Computed values

At the DFT-PBE level, AgZn3 (space group P-6m2) (ε_biax = +3.6% in the (0001) plane) shows a unit-cell parameter a of 2.964 Å, a length of lattice vector c of 8.541 Å, a ρ_calc of 7.767 g/cm³, a ⟨dNN⟩ of 2.717 Å, a minimum first-shell distance around Ag of 2.776 Å and a longest Ag–neighbour distance in the first coordination sphere of 2.964 Å.
According to DFT-PBEsol, aktashite (Cu6Hg3As4S12) (uniaxial strain ε = -1.5% along [0001]) has a unit-cell parameter a of 13.69 Å, a length of lattice vector c of 9.110 Å, a ρ_calc of 5.618 g/cm³, a ⟨dNN⟩ of 2.294 Å, a minimum first-shell distance around Hg of 2.516 Å and a longest Hg–neighbour distance in the first coordination sphere of 2.567 Å. Measurements on unstrained Cu6Hg3As4S12 (R3) find a = 13.73, c = 9.329 Å (diffraction). Measurements on unstrained Cu6Hg3As4S12 (aktashite, R3) find a density of 5.5 g/cm³ (experimental density).
At the DFT-r2SCAN level, SrCu4As2 (space group R-3m) (ε_biax = -2% in the (0001) plane) shows a unit-cell parameter a of 4.078 Å, a length of lattice vector c of 23.94 Å, a ρ_calc of 7.104 g/cm³, a ⟨dNN⟩ of 2.523 Å, a minimum first-shell distance around As of 2.411 Å and a longest As–neighbour distance in the first coordination sphere of 3.121 Å. In the lab, unstrained SrCu4As2 (R-3m) shows a = 4.203, c = 23.452 Å (diffraction).
At the DFT-PBEsol level, K3MoF6 (space group Fm-3m) shows a unit-cell parameter a of 8.974 Å, a ρ_calc of 3.007 g/cm³, a ⟨dNN⟩ of 2.306 Å, a minimum first-shell distance around F of 2.035 Å and a longest F–neighbour distance in the first coordination sphere of 2.035 Å. As measured, it has a = 8.784 Å ((NH4)3FeF6 type, single crystal, X-ray diffraction) and a density of 3.23 g/cm³ ((NH4)3FeF6 type).
At the DFT-r2SCAN level, SnPb2SiGe4 (space group Amm2) shows a unit-cell parameter a of 4.286 Å, a b lattice parameter of 8.569 Å, a length of lattice vector c of 12.28 Å, a ρ_calc of 6.274 g/cm³, a ⟨dNN⟩ of 2.559 Å and a minimum first-shell distance around Sn of 2.614 Å.
At the PBE+D3(BJ) level, SnSSe (space group C2/m) (uniaxial strain ε = +1% along [010]) shows a unit-cell parameter a of 13.42 Å, a b lattice parameter of 3.789 Å, a length of lattice vector c of 6.467 Å, a ρ_calc of 5.260 g/cm³, a ⟨dNN⟩ of 2.631 Å and a minimum first-shell distance around Se of 2.700 Å.
According to PBE+D3(BJ), Ti2Sn3S10 (space group C2/m) (uniaxial strain ε = +2.25% along [010]) has a unit-cell parameter a of 21.37 Å, a b lattice parameter of 3.638 Å, a length of lattice vector c of 8.519 Å, a ρ_calc of 4.033 g/cm³, a ⟨dNN⟩ of 2.479 Å and a minimum first-shell distance around S of 2.317 Å.
At the DFT (LDA) level, BaFCl (space group F-43m) shows a unit-cell parameter a of 6.740 Å, a ρ_calc of 4.161 g/cm³ and a ⟨dNN⟩ of 2.918 Å. Experiment gives BaFCl (tetragonal, P4/nmm) a density of 4.51 g/cm³ (291 K).